- MgTe [#166], uniaxial [11-20] strain of -3%, laterally clamped: HSE06+D3(BJ) calculated E_g (direct) 3.116 eV [experimental value: unstrained MgTe (F-43m): band gap = 3.67 eV (2 K)]
- W4Se5STe2 [#1]: DFT (LDA) calculated E_g (direct) 1.204 eV
- Ag2HgSnSTe3 [#8]: DFT-HSE06 calculated E_g (direct) 0.475 eV
- AlAs: DFT-HSE06 calculated E_g (direct) 2.887 eV [experimental value: smallest direct gap = 3.14 eV (zincblende, 300 K, transmission)]